First-principles data

hafnium zirconium carbide (HfZr4C4) (I4/m)
functional: DFT (PBEsol)
remark: without LO-TO splitting
ω_max(Γ): 621 cm-1

MoSn3S4Te4 (Cm), neutral Mo_{i}, supercell of 24 atoms
functional: DFT (r2SCAN)
mean density of states in a window of roughly ±0.4 eV centred on E_F: 0.329 states/eV per atom

rubidium chromium tin selenide (RbCrSnSe4) (Pm), Bi_{Sn}, 1 of 4 replaced
functional: hybrid DFT (HSE06)
calculated max. energy gap near E_F: 0.682 eV
calculated energy separation between the highest filled and lowest empty states: 0.538 eV
net spin magnetisation per cell: 11 Bohr magnetons
largest atomic spin magnetic moment: 3.153 Bohr magnetons

trirutile zinc tantalate(100) surface, film thickness 4.7 Å
functional: GW (G0W0 from r2SCAN)
calculated energy band gap: 6.6 eV
lab value: bulk ZnTa2O6 (Pbcn): band gap = 4.36 eV

ZnTe (zinc telluride) (R-3m), neutral V_{Zn}, supercell size: 28 atoms, chemical potential limit: Te-rich
functional: DFT-LDA
remark: doubtful: it includes the strain energy of another functional's geometry
E_form: 1.0 eV

Ta-Pt-Ni compound TaPt2Ni (Pmmn), (100) facet, film thickness 4.4 Å
functional: DFT (PBEsol)
calculated energy band gap: 0.0 eV

Ir-Co-Ga compound Ir2CoGa4 (R-3m)
functional: DFT (r2SCAN)
mean density of states in a window of roughly ±0.4 eV centred on E_F: 0.527 states/eV per atom

CoGeO3 (cobalt metagermanate) (C2/c)
functional: DFT (PBEsol)
largest atomic spin magnetic moment: 2.546 Bohr magnetons
lab value: ordered moment = 4.39 μB (single crystal, for Co, 3 K, single-crystal neutron diffraction)

Sr5InAl8 (R-3m), Ba substituting for Sr (18-fold site), 1 in 20
functional: r2SCAN+SOC
mean density of states in a window of roughly ±0.4 eV centred on E_F: 0.420 states/eV per atom

Fe-Al-Cd compound FeAl5Cd (Ama2)
functional: DFT (r2SCAN)
ρ_calc: 4.609 g/cc
average nearest-neighbour interatomic distance: 2.498 Å
a-axis length: 8.667 Å
lattice parameter b: 6.590 Å
unit-cell edge length c: 7.650 Å
average distance from Al to its 11 nearest neighbors: 2.793 Å

ordered ReS0.5Se0.5Te (P-1), two-dimensional structure, 2-layer-thick film
functional: r2SCAN+D3(BJ)
average nearest-neighbour interatomic distance: 2.480 Å
thickness excluding van der Waals radii: 9.986 Å
average spacing between neighboring layers: 6.542 Å

ordered Zr0.5Ti0.5Sb (P2_1)
functional: DFT (r2SCAN)
mean atomic volume: 21 Å³ per atom

ordered LaAs0.5Sb0.5 (P6_3/mmc), neutral V_{La}, supercell of 32 atoms
functional: DFT (r2SCAN)
average outward relaxation of the first-neighbor shell around the defect: 0.252 Å
maximum atomic displacement in the host lattice: 0.450 Å

Li4Al2Ga2Te5Se3 (P1)
functional: MS1
hole conductivity effective mass (directional harmonic mean): 0.476 mₑ

Y-Sc-Ni compound YSc3Ni4 (R-3m), (10-10) facet, film thickness 5.1 Å
functional: DFT (r2SCAN)
work function: 3.3 eV

hafnium cobalt nickel silicide (HfCoNiSi3) (R3m), Pt_{Ni}, 1 of 4 replaced
functional: OFR2
remark: doubtful: the average over energy may be far from the value at the Fermi level itself, and can even change the other way
mean density of states in a window of roughly ±0.4 eV centred on E_F: 0.361 states/eV per atom